Q: What does PBE+D3 give for ordered CsBaCl1.5Br1.5 in P-4m2, No. 115 (remark: doubtful: it includes the strain energy of another functional's geometry)?
A: The formation energy is -2.43 eV/atom.

Task: estimate the DFT (PBE) result for HfVGe2 in R-3m.
Answer: volume 17.9 Å³/atom

Q: What does DFT (PBE) give for w-boron nitride (+1.5% biaxial strain in the (0001) plane)?
A: The energy relative to the unstrained cell is 8.417 meV/atom and the mean in-plane stress, positive in tension is 14.55 GPa.

Task: estimate the DFT (PBEsol) result for AgNa3O in Pm-3m, No. 221.
Answer: mean electron effective mass 0.18 m_e

Q: What does MEAM (force field) give for Fe3MnNi12 in P4/mmm, No. 123 (-0.8% biaxial strain in the (001) plane)?
A: The energy relative to the unstrained cell is 1.243 meV/atom and the mean in-plane stress, positive in tension is -2.241 GPa.

In the lab, LaMnO3 (orthorhombic, Pnma) shows an ordered moment of 3.7 μB (for Mn, 4.2 K).
Q: What does DFT (PBE) give for LaMnO3 in Pm-3m?
A: The density of states within about 0.2 eV of the Fermi level is 0.237 states/eV per atom, the spin polarisation near the Fermi level is -25.87 % and the largest spin moment on one atom is 3.278 μB.

Q: What does r2SCAN meta-GGA give for CSi3 in C2/m, No. 12?
A: The mean distance from the C site to its 4 nearest neighbours is 1.893 Å.

Task: estimate the AM05 result for Ga3Pt2 in P-3m1, No. 164.
Answer: density of states within about 0.2 eV of the Fermi level 0.223 states/eV per atom

Experiment gives Si0.5Ge0.5 (diamond-type random alloy, Fd-3m) a highest zone-centre phonon of 490 cm⁻¹ (film, 300 K, Raman scattering).
Task: estimate the r2SCAN meta-GGA result for ordered Si0.5Ge0.5 in P21/m, No. 11 (-1% biaxial strain in the (001) plane) (remark: without LO-TO splitting).
Answer: highest zone-center phonon frequency 499 cm-1

Q: What does MACE-MPA-0 (machine-learned potential) give for K3O2Pt in P42/mnm, No. 136?
A: The shear modulus (Hill average) is 7.06 GPa, the Young's modulus (Hill average) is 19.57 GPa, the elastic constant C11 is 55.99 GPa, the elastic constant C12 is 36.72 GPa, the elastic constant C13 is 14.69 GPa and the elastic constant C33 is 34.30 GPa.

Q: What does DFT (PBE) give for AgAl2Ti in Fm-3m, No. 225?
A: The density is 5.289 g/cm³, the mean distance to the nearest neighbour is 2.776 Å, the lattice constant a is 6.410 Å and the mean distance from the Ag site to its 12 nearest neighbours is 2.919 Å.

Task: estimate the PET-OMat-S (machine-learned potential) result for Fe3PtNi8 in Pmmm (+1.5% biaxial strain in the (100) plane).
Answer: energy relative to the unstrained cell 3.700 meV/atom and mean in-plane stress, positive in tension 3.329 GPa

Q: What does r2SCAN meta-GGA give for Al6Cu2Ir in P2/m, No. 10 (at 16 GPa)?
A: The lattice constant a is 4.893 Å, the lattice constant b is 4.042 Å, the lattice constant c is 6.687 Å, the density is 6.057 g/cm³, the mean distance to the nearest neighbour is 2.411 Å and the shortest distance from Al to its first shell of neighbours is 2.374 Å.

Task: estimate the PET-OMat-S+D3(BJ) (machine-learned potential) result for AlGaN3Sc in Imm2, No. 44.
Answer: volume 9.7 Å³/atom

Q: What does DFT (PBEsol) give for BiKO6Sn2 in Fm-3m, No. 225 (remark: doubtful)?
A: The hole mass (harmonic mean over directions) is 1.273 m_e.

Task: estimate the MACE-MPA-0 (machine-learned potential) result for AuCuNiSn in Pmn21, No. 31.
Answer: volume 15.5 Å³/atom